compound  symmetry  case  theory  remark  result  experiment
CsNiCl3-type cesium cadmium bromide  -  +1% uniaxial strain parallel to [0001]  r2SCAN meta-GGA  -  calculated band gap 3.39 eV  unstrained CsCdBr3 (P63/mmc): optical gap 4.1 eV (experimental value quoted from earlier work)
cubic AgW  Pm-3m  at p = 4 GPa  r2SCAN meta-GGA  -  volume 16.1 Å³/atom  -
cubic YAgCs2Cl6  Fm-3m  -  DFT (PBEsol)  -  hole mass (harmonic mean over directions) 0.838 m_e  -
monoclinic Sc2YN3  C2/m  C2/m ordering, 50% unlike pairs  DFT (PBEsol)  -  volume 12.2 Å³/atom  -
WPBr  P-6m2  -  r2SCAN meta-GGA  -  density of states within about 0.2 eV of the Fermi level 0.841 states/eV per atom  -
rhombohedral GaInO3  R3c  -  DFT (PBEsol)  -  shear modulus (Hill average) 75.58 GPa; Young's modulus (Hill average) 198.4 GPa; elastic constant C11 325.3 GPa; elastic constant C12 158.8 GPa; elastic constant C13 104.5 GPa  -
tetragonal Hf3PbSr2O9  P4/mmm  at p = 4 GPa  DFT (PBE)  doubtful  hole mass (harmonic mean over directions) 1.551 m_e  -
TiMnO4  Cmmm  -  PET-OMat-S (machine-learned potential)  -  lowest optical phonon at the zone centre (negative if imaginary) 74.87 cm⁻¹  -
YLuAl2O6  P-3m1  -1% biaxial strain in the (10-10) plane  PBE0@PBE  -  calculated smallest direct gap 6.594 eV  -
rhombohedral AlGa2InO6  R3  -  RPBE  doubtful  hole mass (harmonic mean over directions) 1.508 m_e  -
TiVO4  I-4m2  +1.2% biaxial strain in the (001) plane  DFT-LDA  -  net moment 0.14 μB/atom  -
triclinic Co2FeF9  P1  -  PBE+U  -  volume 13.2 Å³/atom  -